Computed values

Calculations on Ag1 In1 P2 S1 Se5 in No. 1 with HSE06+D3 yield a theoretical smallest direct gap of 2.010 eV. Calculations on Y3Sc5O4 in C2 with r2SCAN (remark: without LO-TO splitting) yield a highest zone-center phonon frequency of 463 cm-1. Calculations on CaPtGe in Imm2 with SevenNet-0 (machine-learned potential) yield a volume of 20.5 Å³/atom. Experiment gives CaPtGe (Pnma) a volume of 19.59 Å³/atom (diffraction). With r2SCAN, we obtain for the Ag-Y-Pd compound AgYPd2 in No. 123 a formation energy of -0.62 eV/atom. With LAK, we obtain for L12 TaCo3 a formation energy of 0.16 eV/atom. With r²SCAN+rVV10, we obtain for lanthanum scandium indium nitride (LaSc2In3N6) in No. 156 (remark: doubtful) a hole mass (harmonic mean over directions) of 0.499 m_e. Calculations on scandium silver sulfide (Sc5AgS8) in No. 216 with LDA yield a formation energy of -1.82 eV/atom. With HSE06, we obtain for zirconium tin oxide (ZrSnO4) in No. 119 a theoretical band gap of 4.94 eV.